PBEsol gives Y3Sc2Sb3 [P63/mcm] a B0 of 76 GPa.

PBEsol predicts that TaZrN₃ [Pnma] has a B0 of 278 GPa.

PBEsol gives Al₃Cu₂NiHfSc₂ [Amm2] a B0 of 120 GPa.

MACE-MPA-0 (machine-learned potential) gives Al₅GaNi₆ [Cmmm] a B0 of 169 GPa.

PET-OMAD-S (machine-learned potential) predicts that Au₄PdCa₅ [P4/mmm] has a B0 of 56 GPa.

PBEsol predicts that Ag₃Ca₃PSb₂ [P6̄2m] has a B0 of 63 GPa.

PBEsol gives Ga₂ZnSe₂S₂ [P4̄2m] a B0 of 52 GPa.

PBEsol predicts that Sc₅As₄Se [I4/m] has a B0 of 93 GPa.

PBEsol predicts that Ga₂Mo₂C [P6₃/mmc] has a B0 of 169 GPa. In experiments on it, the bulk modulus is 139 GPa (synchrotron X-ray diffraction in a diamond anvil cell).

PET-OMAD-S (machine-learned potential) predicts that MgRb₂ClBr₃ [Immm] has a B0 of 19 GPa.

PET-OMat-S (machine-learned potential) predicts that Zn₆Cu₂Mn [C2/m] (remark: not the ground state) has a B0 of 91 GPa.

PBEsol gives Fe6Co3Pt2Ni [P4mm] a B0 of 219 GPa.